DFT results

TiPt3Si4 (Pm, monoclinic), at 4.5 GPa
functional: PBE
lattice parameter along the a axis: 5.549 Å
b-axis length: 3.529 Å
cell length c: 6.166 Å
density: 10.25 g cm⁻³
average distance from each atom to its closest neighbor: 2.450 Å
smallest first-neighbour distance of platinum: 2.408 Å

ZnGePAs (I212121, orthorhombic)
functional: HSE06@PBE
calculated minimum direct energy gap: 1.296 eV

cubic AlP, +1.6% biaxial strain in the (111) plane, other dimensions held
functional: PBEsol
hole eff. mass (directional harmonic avg.): 0.340 m0
elastic strain energy: 6.745 meV atom⁻¹
mean in-plane normal stress in the tension-positive convention: 3.190 GPa

perovskite-type RbNbO3 (Amm2), +1.2% uniaxial strain along [001]
functional: PET-OMat-S (machine-learned potential)
elastic strain energy: 0.372 meV atom⁻¹
longitudinal stress in uniaxial tension (+) or compression (−): 0.636 GPa

FePtNi6 (P4/mmm, tetragonal)
functional: PBEsol
atomic volume: 11.1 Å³ per atom

LaYO3 (P-3m1), +3.6% biaxial strain in the (0001) plane
functional: RPBE
atomic volume: 16.0 Å³ per atom

ordered In0.2Ga0.8As0.8Sb0.2 (R3m, rhombohedral)
functional: LDA
formation energy from the elements: -0.24 eV per atom

Ca4GeN4 (P21/c), +3% biaxial strain in the (010) plane
functional: HSE06
calculated minimum direct energy gap: 2.340 eV

HfPtS4 (P2/m, monoclinic)
functional: SevenNet-0+D3(BJ) (machine-learned potential)
atomic volume: 18.8 Å³ per atom

CdP (Pbca, orthorhombic)
functional: PET-MAD-S 1.6 (machine-learned potential)
atomic volume: 21.5 Å³ per atom

GdGa (Cmcm, orthorhombic), +0.5% biaxial strain in the (001) plane
functional: PBEsol
first-shell Gd bond distance (max.): 3.176 Å
strain perpendicular to the (001) plane: -0.398 %

ordered GaP0.875Sb0.125 (Cm, monoclinic)
functional: PET-OMat-S (machine-learned potential)
lowest Γ-point phonon frequency excluding acoustic modes (imaginary reported as negative): 42.79 cm^-1

fluorite-type TiH2
functional: PBE
N(E) within ~0.2 eV of EF: 0.584 states/eV per atom
average vF: 1.896 10⁵ m/s

NaLiNb2O6 (R3)
functional: PBE
lattice parameter along the a axis: 5.393 Å
cell length c: 14.01 Å
density: 4.402 g cm⁻³
average distance from each atom to its closest neighbor: 1.960 Å

RuCoSi2 (P4/mmm, tetragonal)
functional: MACE-MPA-0 (machine-learned potential)
atomic volume: 11.6 Å³ per atom

Fe2P (Fm-3m, cubic)
functional: PBEsol
atomic volume: 11.4 Å³ per atom
lab value: Fe2P (P-62m): volume = 11.46 Å³/atom (295 K, diffraction)

MgZn2Te3 (P3m1, trigonal)
functional: HSE06@PBE
calculated minimum direct energy gap: 1.970 eV

Ba3Sn2As4 (P21/c, monoclinic), +1.2% uniaxial strain along [001]
functional: LDA
atomic volume: 31.7 Å³ per atom
lab value: unstrained Ba3Sn2As4 (P21/c): volume = 32.65 Å³/atom (diffraction)

BaAl2RuO6 (P21/m)
functional: PBEsol
atomic volume: 14.2 Å³ per atom

ZrTiN2 (Cmmm), -0.5% biaxial strain in the (010) plane
functional: r2SCAN
first-shell Ti bond distance (max.): 2.245 Å
strain perpendicular to the (010) plane: 0.338 %

Fe (Fm-3m, cubic)
functional: PW91
remark: doubtful
calculated E_gap: 0.00 eV
lab value: Fe (Im-3m): band gap = 0 eV (a metal, no gap)

ordered LiTa0.5Nb0.5O3 (R3, rhombohedral)
functional: GW (G0W0@PBEsol)
calculated E_gap: 5.13 eV

zincblende GaSb (F-43m, cubic), -1.5% uniaxial strain along [111]
functional: rev-vdW-DF2
atomic volume: 29.9 Å³ per atom

ordered ZnTe0.5Se0.5 (P-4m2, tetragonal), +1% biaxial strain in the (100) plane
functional: PBE
lowest Γ-point phonon frequency excluding acoustic modes (imaginary reported as negative): 59.76 cm^-1

ordered Sn0.125Si0.875 (P-43m, cubic), +1% biaxial strain in the (001) plane
functional: LDA
atomic volume: 21.6 Å³ per atom

D022 NbAl3
functional: PBEsol
atomic volume: 15.6 Å³ per atom

Mg2Cd4ZnS7 (R-3m, rhombohedral), +2% biaxial strain in the (0001) plane
functional: PET-OMAD-S (machine-learned potential)
atomic volume: 18.9 Å³ per atom

TaHf2NbSi4 (Pmmm)
functional: r2SCAN
N(E) within ~0.2 eV of EF: 0.411 states/eV per atom

YGa2N3 (P21/m)
functional: PET-OMat-S (machine-learned potential)
lowest Γ-point phonon frequency excluding acoustic modes (imaginary reported as negative): -95.44 cm^-1

TeO2 (Pmc21, orthorhombic)
functional: PBE+D3(BJ)
remark: doubtful
average distance from each atom to its closest neighbor: 1.890 Å
b-axis length: 4.388 Å
⟨d⟩ from the Te site to its 3 NNs: 1.923 Å

Fe2Co2Pd3Ni (P2/m, monoclinic)
functional: EAM (force field)
remark: without LO-TO splitting
highest Γ-point phonon frequency: 267 cm^-1

ordered InGa0.5Al0.5O3 (R3, rhombohedral)
functional: HSE06@PBE
calculated E_gap: 3.76 eV